DFT results

At the HSE06 level, antifluorite potassium oxide shows a theoretical E$_g$ of 3.10 eV.
At the r2SCAN level, CsCl-type LuPd shows an atomic volume of 19.9 Å³ per atom. In the lab, it shows a volume of 20.04 Å³/atom (diffraction).
According to r²SCAN+D3, olivine lithium iron phosphate (remark: D3 may have made this false) has an atomic volume of 10.3 Å³ per atom. In the lab, LiFePO4 (Pnma) shows a volume of 10.40 Å³/atom (293 K, diffraction).
According to SCAN, Pb$_7$Bi$_4$Se$_{13}$ [C2/m] has an enthalpy of formation of -0.45 eV atom⁻¹.
According to revPBE+D3, cubic trivanadium silicide has an incompressibility of 222 GPa. Experiment gives V3Si (Pm-3n) a bulk modulus of 171 GPa (300 K).
According to vdW-DF-cx, orthorhombic barium bromide has an enthalpy of formation of -2.31 eV atom⁻¹. When it is measured, the formation enthalpy is -757.2 kJ/mol, or -2.616 eV/atom (quoted from a thermochemical compilation).
At the r²SCANh level, wittichenite BiCu$_3$S$_3$ shows a unit cell dimension a of 6.681 angstrom, a length of lattice vector b of 7.785 angstrom and a unit cell dimension c of 10.420 angstrom. As measured, BiCu3S3 (P212121) has a = 6.706 Å (300 K, powder XRD, on the paper's own axes).
According to PET-MAD (a learned potential that was trained on r²SCAN), at its own relaxed structure and not DFT's, MnP-type platinum monogermanide [Pnma] has an atomic volume of 16.4 Å³ per atom. In the lab, PtGe (Pnma) shows a volume of 16.14 Å³/atom (diffraction).
At the DD-RSH-CAM level, SrCd$_2$Sb$_2$ [P$\bar{3}$m1] (on the r2SCAN+rVV10 structure) shows a theoretical direct gap E$_g$^dir of 0.74 eV.
According to BLYP, CeRu2Si2 [I4/mmm] has a polycrystalline shear modulus G of 65.8 GPa, a Young's modulus (isotropic average) of 163 GPa, a Poisson coefficient ν in the isotropic approximation of 0.239, an elastic modulus C$_{11}$ of 206 GPa, an elastic modulus C$_{12}$ of 103 GPa and an elastic modulus C$_{13}$ of 50.8 GPa. When it is measured, the C11 is 214.5 GPa (tetragonal ThCr2Si2-type, 300 K, elastic constants reported in earlier work), the C12 is 67 GPa (tetragonal ThCr2Si2-type, 300 K, elastic constants reported in earlier work) and the C13 is 80.6 GPa (tetragonal ThCr2Si2-type, 300 K, elastic constants reported in earlier work).
According to B3LYP, BaGd$_2$ZnO$_5$ [Pnma] has an enthalpy of formation of -3.06 eV atom⁻¹.
At the MS2 level, trigonal lithium hexafluorozirconate shows a theoretical E$_g$ of 7.19 eV.
According to r²SCANh, silver antimonate [Fd$\bar{3}$m] has an enthalpy of formation of -1.16 eV atom⁻¹.
According to rev-vdW-DF2, LiTi$_2$O$_4$ spinel (remark: the same as without the splitting, since it is a metal in rev-vdW-DF2) has a highest Γ-point phonon frequency including LO-TO splitting of 625 cm-1.
At the PBE level, CaMg$_2$Bi$_2$ [P$\bar{3}$m1] shows an enthalpy of formation of -0.56 eV atom⁻¹.
At the PBE level, rhodium silicide [P2$_1$/c] shows a unit cell dimension a of 4.608 angstrom, a unit cell dimension c of 5.612 angstrom and an interaxial angle β of 115.25 °. Experimentally, RhSi (P21/c) has a = 4.589, b = 4.573, c = 5.524 Å (powder, on the paper's own axes).
At the revPBE+D3 level, magnesium indium sulfide [Imma] shows an atomic volume of 21.8 Å³ per atom. In experiments on MgIn2S4 (Fd-3m), the volume is 21.80 Å³/atom (diffraction).
At the PBEsol level, helvine (Be$_3$Mn$_4$Si$_3$O$_{12}$S) (remark: in its own antiferromagnetic order) shows a magnetic moment per atom of 0.00 μ_B/atom.
At the PBEsol level, α-vanadium pentoxide [Pmmn] shows an enthalpy of formation of -2.32 eV atom⁻¹. Experiment gives V2O5 (Pmmn) a formation enthalpy of -1558 kJ/mol (orthorhombic, 298 K).
According to MS2, manganese germanium diphosphide chalcopyrite has a unit cell dimension a of 5.554 angstrom and a unit cell dimension c of 10.531 angstrom.
At the AM05 level, Cs2KMnF6 [Fm-3m] shows a magnetic moment per atom of 0.40 μ_B/atom.
At the r2SCAN level, BaAl$_4$Se$_7$ [Pc] shows an atomic volume of 26.7 Å³ per atom. When it is measured, the volume is 25.32 Å³/atom (93 K, diffraction).
At the HSEsol level, TbPO4 [I41/amd] shows a unit cell dimension a of 6.880 angstrom and a unit cell dimension c of 5.995 angstrom. Experimentally, it has a = 6.942, c = 6.064 Å (diffraction).
At the revPBE level, spinel CdCr2S4 [Fd-3m] shows an electronic contribution to the dielectric constant of 9.85. Measurements on it find an electronic permittivity of 7 (normal cubic spinel, single crystal, 300 K, far-infrared reflectivity fit).
According to G0W0@r²SCAN, Pb3(B3O7)(NO3) [Pnma] (on the r2SCAN structure) has a theoretical direct gap E$_g$^dir of 5.86 eV.
According to MS2, anti-ReO3 copper nitride has a unit cell dimension a of 3.775 angstrom. Measurements on Cu3N (Pm-3m) find a = 3.817 Å (anti-ReO3).
At the r²SCAN+U level, rhodochrosite (manganese carbonate) shows an enthalpy of formation of -1.85 eV atom⁻¹. Experiment gives it a formation enthalpy of -894 kJ/mol (trigonal, 298 K).
According to B3LYP, ilmenite-type sodium bismuthate has a theoretical E$_g$ of 2.80 eV. Experimentally, NaBiO3 (R-3) has an optical gap of 2.6 eV (at an unstated temperature).
According to rev-vdW-DF2, barium magnesium fluoride [Cmc2$_1$] has a theoretical E$_g$ of 6.98 eV. As measured, it has an optical gap of 9.5 eV (absorption onset from transmission and excitation spectra).
At the optB88-vdW level, barium manganese fluoride [Cmc2$_1$] shows a spin moment per Mn atom of 4.09 μB. Experiment gives BaMnF4 (Cmc21) an ordered moment of 4.8 μB (for Mn, neutron diffraction).
At the HSEsol level, LiInS2 [Pna21] shows a unit cell dimension a of 6.868 angstrom, a length of lattice vector b of 8.027 angstrom and a unit cell dimension c of 6.460 angstrom. Experiment gives it a = 6.887, b = 8.05, c = 6.474 Å (diffraction, on the paper's own axes).
According to PBEsol, TlAgTe$_2$ [I$\bar{4}$m2] has a unit cell dimension a of 3.443 angstrom and a unit cell dimension c of 18.872 angstrom. Experiment gives it a = 3.92, c = 15.22 Å (diffraction).